Simulation summary

Crystal & Symmetry & System & Functional & Remark & Result & experiment \\
\hline
ordered PbSnSe0.5Te1.5 & R-3m, No. 166 & - & r2SCAN+rVV10 & - & average volume per atom 31.6 Å³/atom & - \\
LaTaAsO & P4/nmm, No. 129 & - & r2SCAN & - & lowest zone-center optical phonon frequency (negative if imaginary) -53.95 cm^-1 & - \\
alpha-quartz GeO2 & - & - & WC & without LO-TO splitting & highest phonon wavenumber at q = 0 (without LO–TO splitting) 847 cm^-1 & highest zone-centre phonon 960 cm⁻¹ (Raman) \\
HgMn3Se3Te & P3m1, No. 156 & - & r2SCAN+rVV10 & not the ground state & formation energy per atom -0.65 eV/atom & - \\
CoAu5 & Cmmm, No. 65 & - & LDA & not the ground state & total magnetic moment per atom 0.28 Bohr magnetons per atom & - \\
CaPdAg & Imma & - & r2SCAN+rVV10+SOC & - & formation energy per atom -0.49 eV/atom & - \\
CdAlAsSe & R3m & on the lattice of ZnAlAsSe & MS2 & - & theoretical Eg^dir 2.143 eV & - \\
Al2S2Te & I41md, No. 109 & - & r2SCAN & doubtful: two programs disagree under PBEsol & mean nearest-neighbour (NN) spacing 2.338 Å; unit cell dimension c 10.19 Å & - \\
Mg2CdAu3Zn2 & Immm, No. 71 & - & HSE06 & - & lowest zone-center optical phonon frequency (negative if imaginary) 39.59 cm^-1 & - \\
Na2ScO6Cl & R-3, No. 148 & - & r2SCAN & - & average volume per atom 10.0 Å³/atom & - \\
Rb2PdHg2Cl8 & C2/m, No. 12 & - & PBEsol & - & theoretical Eg^dir 1.837 eV & - \\
MgZrZn & P4/nmm & - & BLYP & - & average volume per atom 20.3 Å³/atom & - \\